First-principles data

Calculations on YScIn$_2$N$_4$ [Pm, No. 6] (biaxially strained by -1.5% in the (001) plane) with GGA-PBEsol yield a volume of 12.4 Å³ per atom.

With GGA-PBE, we obtain for spinel ZnCr$_2$Se$_4$ (uniaxially strained by -1.6% along [111]) a volume of 21.0 Å³ per atom.

Measurements on SiO2 (P6222) find a volume of 13.23 Å³/atom (diffraction). Calculations on beta-quartz SiO$_2$ with Tersoff (force field) yield a volume of 14.3 Å³ per atom.

Experimentally, HfSiO4 (I41/amd) has a volume of 10.73 Å³/atom (diffraction). Calculations on HfSiO4 [P-4m2] with MACE-MPA-0+D3(BJ) (machine-learned potential) yield a volume of 10.1 Å³ per atom.

With Stillinger-Weber (force field), we obtain for CdZn$_5$STe$_5$ [P3m1, No. 156] a volume of 27.6 Å³ per atom.

Calculations on Ge$_3$Hf$_3$N$_8$ [R-3m, No. 166] with GGA-PBEsol yield a volume of 11.6 Å³ per atom.

With GGA-PBEsol, we obtain for Mn2SeTe [Cm] (+2% biaxial strain in the (010) plane) a volume of 25.9 Å³ per atom.

With PBE+D3(BJ), we obtain for MoReS$_3$Te [P3m1, No. 156] (under an applied pressure of 1 GPa) a volume of 18.7 Å³ per atom.

Calculations on WC-type TaAs with optB88-vdW yield a volume of 17.8 Å³ per atom.

Measurements on MgO (Fm-3m) find a volume of 9.28 Å³/atom (77 K, diffraction). Calculations on MgO [R-3m, No. 166] with GGA-PBE yield a volume of 9.7 Å³ per atom.

With MEAM (force field), we obtain for MnCo$_7$ [P4/mmm, No. 123] a volume of 11.1 Å³ per atom.

With r²SCAN, we obtain for Ta$_3$SiC$_4$ [P-43m, No. 215] (uniaxially strained by +3% along [001]) a volume of 13.3 Å³ per atom.

In experiments on Nb (Im-3m), the volume is 17.98 Å³/atom (diffraction). With GGA-PBE, we obtain for body-centered cubic Nb a volume of 18.3 Å³ per atom.

In the lab, MoN (P63mc) shows a volume of 10.01 Å³/atom (diffraction). Calculations on NiAs-type MoN [P6$_3$/mmc, No. 194] with GGA-PBEsol yield a volume of 9.8 Å³ per atom.

With PBE+D3(BJ), we obtain for InGa3Te4 [P3m1] (-1% uniaxial strain along [1-100]) a volume of 31.0 Å³ per atom.

With LDA, we obtain for BaAl$_2$HfO$_6$ [R32, No. 155] a volume of 10.4 Å³ per atom.

With GGA-PBE, we obtain for Cu$_4$In$_3$Sn [Pmm2, No. 25] (uniaxially strained by +2% along [100]) a volume of 18.5 Å³ per atom.

With GGA-PBEsol, we obtain for InSbNi$_2$O$_6$ [R3, No. 146] (biaxially strained by -2% in the (0001) plane) a volume of 10.7 Å³ per atom.

With PET-OMat-S (machine-learned potential), we obtain for PdAuBi$_8$ [C222, No. 21] a volume of 29.5 Å³ per atom.

Calculations on Cd$_2$HgS$_2$Se [P3m1, No. 156] with Stillinger-Weber (force field) yield a volume of 25.8 Å³ per atom.

Calculations on GaAlSb2 [R3m] with GGA-PBEsol yield a volume of 28.9 Å³ per atom.

In the lab, BPO4 (P3121) shows a volume of 9.48 Å³/atom (diffraction). Calculations on quartz-type BPO$_4$ [P3$_1$21, No. 152] with LDA yield a volume of 9.4 Å³ per atom.

Calculations on Ti$_2$TaNbSi$_8$ [Cm, No. 8] (uniaxially strained by +1% along [001]) with GGA-PBEsol yield a volume of 14.3 Å³ per atom.

In the lab, SrVO3 (Pm-3m) shows a volume of 11.33 Å³/atom (diffraction). With GGA-PBE, we obtain for cubic SrVO3 [Pm-3m] a volume of 11.5 Å³ per atom.

With PET-OMat-S (machine-learned potential), we obtain for Sr$_2$ZrHfO$_6$ [I4/m, No. 87] (biaxially strained by -1.5% in the (110) plane) a volume of 13.7 Å³ per atom.

With GGA-PBE, we obtain for TiWO$_5$ [Pmm2, No. 25] a volume of 13.5 Å³ per atom.

Calculations on Li$_2$TaNbO$_6$ [R-3, No. 148] with PET-MAD-S 1.6 (machine-learned potential) yield a volume of 10.6 Å³ per atom.

Calculations on Cd1 Cu2 O4 W1 [I4mm] with GGA-PBEsol yield a volume of 15.9 Å³ per atom.

With rigid-ion Morse (force field), we obtain for BaSrZr$_2$O$_6$ [Pm, No. 6] (remark: doubtful) a volume of 14.6 Å³ per atom.

Calculations on Eu$_4$PdGe$_{12}$ [I4/mmm, No. 139] with PBE+U yield a volume of 21.2 Å³ per atom.

With GGA-PBEsol, we obtain for LaYO$_3$ [P3m1, No. 156] a volume of 14.6 Å³ per atom.

Experiment gives LiInS2 (Pna21) a volume of 22.43 Å³/atom (diffraction). Calculations on chalcopyrite LiInS$_2$ with GGA-PBEsol yield a volume of 22.7 Å³ per atom.